Computed values

FeOCl (Pmmn) by RPBE (remark: it relaxed far from the starting structure; from a calculation that gave no moduli) => c11 96.1 GPa, c12 41.5 GPa, c13 1.1 GPa, c33 3.2 GPa, c44 -0.1 GPa, c66 38.6 GPa
KCN (Pmmn) by BLYP (remark: from a calculation that gave no moduli; in the model cell's axes, which needn't be the real crystal's) => c11 24.0 GPa, c12 4.4 GPa, c13 14.0 GPa, c33 34.1 GPa, c44 0.4 GPa, c66 5.0 GPa
B4C (Cm) by LAK (remark: in the model cell's axes, which needn't be the real crystal's) => c11 533 GPa, c12 85.9 GPa, c13 84.9 GPa, c33 582 GPa, c44 226 GPa, c66 203 GPa
magnesium indium sulfide MgIn2S4 (Imma) by rVV10 (remark: in the model cell's axes, which needn't be the real crystal's) => c11 114 GPa, c12 32.8 GPa, c13 57.4 GPa, c33 84.0 GPa, c44 36.7 GPa, c66 13.1 GPa
FeGeO6H6 (P1) by r²SCAN+U (remark: in the model cell's axes, which needn't be the real crystal's) => c11 164 GPa, c12 37.3 GPa, c13 40.2 GPa, c33 180 GPa, c44 38.6 GPa, c66 42.2 GPa
C15 HfV2 (Fd-3m) by r²SCAN+rVV10 (remark: in the listed cell's axes, as a mean over any domains of the calculated I4_122 structure) => c11 177 GPa, c12 95.6 GPa, c13 95.6 GPa, c33 177 GPa, c44 27.8 GPa, c66 27.8 GPa [measured: C11 128 GPa (Laves C15, 200 K), C12 102 GPa (Laves C15, 200 K), C44 17 GPa (200 K, sound velocity)]
CsSCN (Pnma) by BLYP (remark: it relaxed far from the starting structure; from a calculation that gave no moduli) => c11 10.9 GPa, c12 0.3 GPa, c13 5.3 GPa, c33 9.7 GPa, c44 1.0 GPa, c66 -4.4 GPa
chromium silicide Cr3Si (Pm-3n) by HSEsol (remark: in the listed cell's axes, as a mean over any domains of the calculated R-3c structure) => c11 191 GPa, c12 60.8 GPa, c13 60.8 GPa, c33 191 GPa, c44 89.9 GPa, c66 89.9 GPa [measured: C11 416 GPa, C12 98.7 GPa, C44 128.7 GPa (single crystal, ultrasonic wave speeds)]